PBEsol run on rock-salt BaO finished: cell volume per atom = 21 Å³/atom
HSE12s run on scheelite LuVO4 finished: cell volume per atom = 11 Å³/atom; vs expt.: LuVO4 (I41/amd): volume 12.80 Å³/atom (298 K, diffraction)
HISS run on Cr7Ge (Pm-3), -1% biaxial strain in the (001) plane finished: cell volume per atom = 11 Å³/atom
MS2 run on hexagonal YSi2 finished: cell volume per atom = 19 Å³/atom; vs expt.: volume 17.71 Å³/atom (diffraction)
rVV10 run on MoNb2S6 (R-3, #148) finished: cell volume per atom = 19 Å³/atom
rev-vdW-DF2 run on WTeCl4 (P-1, #2) finished: cell volume per atom = 28 Å³/atom
GFN1-xTB (tight binding) run on AlAs (P42/mnm, #136) finished: cell volume per atom = 23 Å³/atom; vs expt.: AlAs (F-43m): volume 22.67 Å³/atom (diffraction)
r2SCAN run on WCoCuAl (P4mm, #99) finished: cell volume per atom = 13 Å³/atom
SevenNet-0 (machine-learned potential) run on CaF2-type NiSi2 finished: cell volume per atom = 13 Å³/atom; vs expt.: volume 13.17 Å³/atom (diffraction)
PET-OMAD-S (machine-learned potential) run on Sc4HfTiIr6 (C2/m) finished: cell volume per atom = 16 Å³/atom
OFR2 run on MgZrRu4 (F-43m, #216), under biaxial strain of +2% in the (001) plane finished: cell volume per atom = 16 Å³/atom
PBEsol run on RhAg2CuAl4 (P3m1, #156) finished: cell volume per atom = 15 Å³/atom
r2SCAN run on CdZn2S3 (P31m) finished: cell volume per atom = 21 Å³/atom
WC run on Co4CuAgAl2 (Cmmm, #65), under biaxial strain of +4.5% in the (001) plane finished: cell volume per atom = 13 Å³/atom
HSE06 run on ordered In0.5Al0.5P (P3m1, #156), 2 GPa finished: cell volume per atom = 22 Å³/atom
HSE12s run on In3GaS3Se3 (R3) finished: cell volume per atom = 23 Å³/atom